Simulation summary

Calculations on As1 Mg2 Ni4 P3 (Amm2, No. 38) (+3.6% shear, axes [100] and [001]) with LDA yield a density of states within about 0.2 eV of the Fermi energy of 0.417 states/eV per atom, an E_strain of 1.748 meV per atom and a τ_shear of 1.117 GPa.
With HSE06, we obtain for Ru1 W1 (Pm-3m, No. 221) a density of states within about 0.2 eV of the Fermi energy of 0.786 states/eV per atom, a spin polarisation in the vicinity of the Fermi level of 38.29 % and a maximum local spin moment of 0.876 μB.
Calculations on Ruddlesden-Popper Ba2SnO4 ((001) biaxial strain, ε = -0.8%) with r2SCAN yield a cell volume per atom of 16.3 Å^3/atom. In the lab, unstrained Ba2SnO4 (I4/mmm) shows a volume of 16.17 Å³/atom (diffraction).
Calculations on WNi4 (I4/mmm) (on the lattice of WRh4) with r2SCAN yield a mean distance to the closest neighbouring atom of 2.670 Å and a mean distance d_avg of the 12 nearest atoms from the Ni site of 2.712 Å.
Calculations on BaSrIrGa (R3m) with r2SCAN+rVV10 yield a cell volume per atom of 34.3 Å^3/atom.
Calculations on Ga2Al3As5 (I-4m2) with r2SCAN yield a minimum optical phonon frequency ω_min at the Γ point (imaginary modes negative) of 69.75 cm-1, a one-third of the trace of the high-frequency dielectric tensor of 9.365 and a n_avg (long-wavelength limit, mean over directions) of 3.060.
Calculations on In4PNSb2 (R3m) with HSE06 yield a theoretical E_g of 0.00 eV.
With PBEsol, we obtain for As1 Nb4 P3 (Pmm2, No. 25) ((001) biaxial strain, ε = -4.5%) a minimum optical phonon frequency ω_min at the Γ point (imaginary modes negative) of 73.95 cm-1.
Calculations on F6 Ga1 Pb1 Tl1 (P3, No. 143) with PBEsol yield a calculated density of 6.699 g/cm3, a mean distance to the closest neighbouring atom of 2.057 Å, an a-axis length of 5.730 Å and a mean distance d_avg of the 3 nearest atoms from the Pb site of 2.400 Å.
With PBEsol, we obtain for Z-phase NbCrN a cell volume per atom of 10.9 Å^3/atom. When NbCrN (P4/nmm) is measured, the volume is 11.36 Å³/atom (diffraction).
Calculations on ZnSiN2 (P3m1) (-0.75% uniaxial strain along [11-20]) with mTASK yield a theoretical E_g of 1.87 eV.
Calculations on wurtzite GaAs (P63mc, No. 186) ((11-20) biaxial strain, ε = -0.5%) with r2SCAN (remark: without LO-TO splitting) yield a highest optical phonon frequency at Γ of 267 cm-1. Measurements on GaAs (P63mc) find a highest zone-centre phonon of 267 cm⁻¹ (nanostructure, Raman scattering at room temperature).